Calculated properties

ZrNi2Si2 (space group I4/mmm) (on the lattice of TaNi2Si2) was studied in HSE06 hybrid DFT, where its theoretical band gap equals 0.00 eV. In experiments on Nb1 O4 Sc1 (monoclinic wolframite-type, P2/c), the band gap is 4.8 eV (powder, UV-vis diffuse reflectance). Within HSEsol, monoclinic Nb1 O4 Sc1 (space group C2/m) is found to have a theoretical band gap of 4.73 eV. rhombohedral Hg1 Mg3 S3 Se1 (space group R3m) was studied in HSE06 hybrid DFT, where its theoretical band gap equals 2.12 eV. Within HSE06 hybrid DFT, rhombohedral Co1 In2 Ni1 Sb2 (space group R3m) (biaxially strained by +1% in the (10$\bar{1}$0) plane) is found to have a theoretical band gap of 0.00 eV. Mg2CdZn3O6 (space group P3m1) (-1.6% biaxial strain in the (10-10) plane) was studied in HSE06 hybrid DFT, where its theoretical band gap equals 3.06 eV. Within DFT (PBEsol), orthorhombic ordered La$_{3}$Zn$_{0.5}$Cd$_{1.5}$ (space group Amm2) is found to have a theoretical band gap of 0.00 eV. Within MS1, Hf2V4CN5 (space group P3m1) (on the lattice of Hf2Ti4CN5) is found to have a theoretical band gap of 0.00 eV. rhombohedral Mg2 Se3 Te2 Zn3 (space group R3m) was studied in DD-PBE0+SOC, where its theoretical band gap equals 1.52 eV. Within r2SCAN meta-GGA, hexagonal Al5 Cu3 (space group P$\bar{6}$m2) is found to have a theoretical band gap of 0.00 eV. Within HSE06 hybrid DFT, cubic Au3 Ir1 (space group Pm$\bar{3}$m) (at the lattice parameters of IrPd$_{3}$) is found to have a theoretical band gap of 0.00 eV. Within HSE06+D3(BJ), hexagonal Sb2Te (space group P-3m1) (-0.8% uniaxial strain along [1-100]) is found to have a theoretical band gap of 0.00 eV. Within HSE12s+SOC, Ti4AsSiN2 (space group P-6m2) is found to have a theoretical band gap of 0.00 eV. Within HSE06 hybrid DFT, monoclinic Al1 In2 P1 Sb2 (space group Cm) is found to have a theoretical band gap of 0.94 eV. monoclinic Au1 Cs1 F6 Rb1 (space group Cm) (biaxially strained by +2% in the (010) plane) was studied in HSE06 hybrid DFT, where its theoretical band gap equals 0.00 eV. monoclinic Cd1 Hg1 Se1 Te3 Zn2 (space group Cm) (biaxially strained by +2% in the (001) plane) was studied in sX-LDA, where its theoretical band gap equals 0.92 eV. Within DFT (PBEsol), SrAg2Se2 (space group P-3m1) is found to have a theoretical band gap of 0.42 eV.